Simulation summary

tetragonal Al2 Cu1 Ni1 (space group P4/mmm), (100)-plane biaxial strain: +1%
functional: revPBE
computed E_gap: 0.00 eV

nitratine (NaNO3) (space group R-3c), at 3 GPa
functional: GGA-PBE
computed E_gap: 3.03 eV

BiRuAl2Se6 (space group R3), at 5 GPa
functional: GGA-PBEsol
computed E_gap: 0.00 eV

monoclinic As3 I3 P2 Ti2 (space group Cm)
functional: GGA-PBE
computed E_gap: 0.00 eV

rhombohedral Cu6 Pt1 (space group R-3m), (0001)-plane biaxial strain: -3%
functional: WC
computed E_gap: 0.00 eV

tetragonal As1 B2 Sb1 (space group P-4m2)
functional: WC
computed E_gap: 0.88 eV

tetragonal Ca1 Hf2 O6 Sr1 (space group P4/mmm)
functional: HSE06@PBE
computed E_gap: 5.52 eV

cubic Br3 Cs1 Ge1 (space group Pm-3m), in the CsSnBr3 lattice
functional: DFT-LDA
computed E_gap: 0.83 eV

trigonal Ca1 Cd1 Se3 Zn1 (space group P3m1)
functional: GW (G0W0@PBEsol)
computed E_gap: 1.74 eV

tetragonal O6 Sn1 Sr2 Zr1 (space group P4/mmm)
functional: HSE06@PBE
computed E_gap: 5.45 eV

monoclinic Al1 Ga1 Li2 O4 (space group Pc), (001)-plane biaxial strain: +1%
functional: GGA-PBE
computed E_gap: 4.12 eV

orthorhombic B2 Ga1 N4 Sc1 (space group Amm2), +1% axial strain along [010] at fixed cross-section
functional: AM05
computed E_gap: 1.91 eV

InGaSeTe (space group R3m)
functional: DFT-LDA
computed E_gap: 0.26 eV

tetragonal Ge1 O2 (space group I4/mmm)
functional: GGA-PBE
computed E_gap: 2.75 eV
measured: Ge1 O2 (amorphous): optical gap 5.63 eV

trigonal Cd3 Co2 Mg1 O6 (space group P31m)
functional: r2SCAN+rVV10
remark: not the ground state
computed E_gap: 0.00 eV

orthorhombic Br3 Cl3 Cs2 Pb2 (space group Pmmm), under uniaxial strain of +0.8% in the [010] direction
functional: DFT-LDA
computed E_gap: 1.42 eV
measured: unstrained CsPbBr1.5Cl1.5 (alloy, Pnma): band gap 2.6 eV (diffuse reflectance)

cubic Al1 Bi1 O6 Sr2 (space group Fm-3m)
functional: LAK
computed E_gap: 0.67 eV

trigonal C1 V2 (space group P-3m1), (0001)-plane biaxial strain: +2.25%
functional: GGA-PBE
computed E_gap: 0.00 eV
measured: unstrained VC0.5 (alloy, orthorhombic, Pbcn): band gap 0 eV (a metal, no gap)

trigonal C1 O1 Tl2 (space group P3m1), in the In2CO lattice
functional: GGA-PBEsol
computed E_gap: 0.00 eV

2H-MoTe2 (space group P63/mmc)
functional: GW (G0W0@LDA)
computed E_gap: 1.07 eV
measured: band gap 1.0 eV (indirect, bulk)

cubic Cd1 O4 S1 (space group F-43m), under 1.5 GPa pressure
functional: PBE0
computed E_gap: 6.05 eV

monoclinic N6 Sc5 Y1 (space group C2/m), under uniaxial strain of +1% in the [100] direction
functional: GGA-PBEsol
computed E_gap: 0.00 eV

tetragonal ordered BaSe0.5S0.5 (space group P4/mmm), (001) plane strained biaxially by +3.6%, remaining dimensions unchanged
functional: B3PW91
computed E_gap: 3.43 eV

tetragonal Pt2 Si2 Th1 (space group P4/nmm), (001) plane strained biaxially by -3%, remaining dimensions unchanged
functional: r2SCAN meta-GGA
computed E_gap: 0.00 eV